Computed values

| Crystal | Symmetry | System | Method | Result | lab value |
|---|---|---|---|---|---|
| MgTe3Zn2 | P3m1, no. 156 | point defect La_Mg, 1 out of 4 | PBEsol | theoretical largest energy gap near the Fermi level 1.072 eV; theoretical highest occupied to lowest unoccupied eigenvalue gap 0.000 eV | - |
| AlN3ScY | P3m1, no. 156 | neutral point defect Al_Y, simulation box of 24 atoms | LDA | theoretical largest energy gap near the Fermi level 0.698 eV; theoretical highest occupied to lowest unoccupied eigenvalue gap 0.698 eV | - |
| Cs2F6Si | Fm-3m, no. 225 | neutral point defect V_Cs, simulation box of 36 atoms | PBEsol | theoretical largest energy gap near the Fermi level 7.375 eV; theoretical highest occupied to lowest unoccupied eigenvalue gap 0.000 eV | - |
| β-Ge3N4 | P63/m | Al substituting for Ge, 8.33% Al | LDA | theoretical largest energy gap near the Fermi level 2.365 eV; theoretical highest occupied to lowest unoccupied eigenvalue gap 0.000 eV | - |
| YScSi2O7 | C2 | Al substituting for Si, 1 in 6 | PBEsol | theoretical largest energy gap near the Fermi level 4.644 eV; theoretical highest occupied to lowest unoccupied eigenvalue gap 0.110 eV | - |
| GeSi7 | Pm, no. 6 | - | r²SCAN | theoretical largest energy gap near the Fermi level 0.516 eV; theoretical highest occupied to lowest unoccupied eigenvalue gap 0.516 eV | - |
| Si5Sn | P3m1, no. 156 | - | HSEsol | theoretical largest energy gap near the Fermi level 0.530 eV; theoretical highest occupied to lowest unoccupied eigenvalue gap 0.530 eV | - |
| BaBr2Na4S2 | P4/mmm, no. 123 | neutral point defect H_i, simulation box of 36 atoms | PBE+D3(BJ) | theoretical largest energy gap near the Fermi level 2.121 eV; theoretical highest occupied to lowest unoccupied eigenvalue gap 0.000 eV | - |
| MgO6PbSn2 | R3, no. 146 | - | PBE0 | theoretical largest energy gap near the Fermi level 3.689 eV; theoretical highest occupied to lowest unoccupied eigenvalue gap 3.689 eV | - |
| O5P2 | Fdd2, no. 43 | neutral point defect V_O (site 3 of 3), simulation box of 42 atoms | HSE06@PBE | theoretical largest energy gap near the Fermi level 5.957 eV; theoretical highest occupied to lowest unoccupied eigenvalue gap 5.957 eV | undoped O5P2 (amorphous): optical gap = 8.6 eV (UV absorption edge) |
| AlGaTe2 | - | neutral point defect Al_Ga in a sheet, biaxial strain ε_∥ = -0.8%, cell size 36 atoms | optB88-vdW | theoretical largest energy gap near the Fermi level 1.982 eV; theoretical highest occupied to lowest unoccupied eigenvalue gap 1.982 eV | - |
| AsGa | - | - | WC | theoretical largest energy gap near the Fermi level 0.330 eV; theoretical highest occupied to lowest unoccupied eigenvalue gap 0.330 eV | band gap = 1.43 eV (sphalerite, at Γ) |
| N4Sn3 | I41/amd, no. 141 | point defect Sb_Sn (4-fold site), 1 out of 12 | LDA | theoretical largest energy gap near the Fermi level 0.229 eV; theoretical highest occupied to lowest unoccupied eigenvalue gap 0.000 eV | undoped N4Sn3 (Fd-3m): band gap = 1.6 eV (powder, soft X-ray absorption and emission spectroscopy) |
| SSe5 | P1, no. 1 | - | r2SCAN+rVV10 | theoretical largest energy gap near the Fermi level 1.242 eV; theoretical highest occupied to lowest unoccupied eigenvalue gap 1.242 eV | - |
| Sn3Ge3N8 | R3 | C substituting for N (next to 3 Ge), 1 in 16 | HSE06@PBE | theoretical largest energy gap near the Fermi level 1.794 eV; theoretical highest occupied to lowest unoccupied eigenvalue gap 1.794 eV; net magnetic moment of the simulation cell (spin only) 1 μB; maximum local spin moment 0.236 μB | - |
| ScGa2N3 | P3m1 | neutral Li interstitial, 48-atom cell | HSEsol | theoretical largest energy gap near the Fermi level 3.325 eV; theoretical highest occupied to lowest unoccupied eigenvalue gap 0.000 eV | - |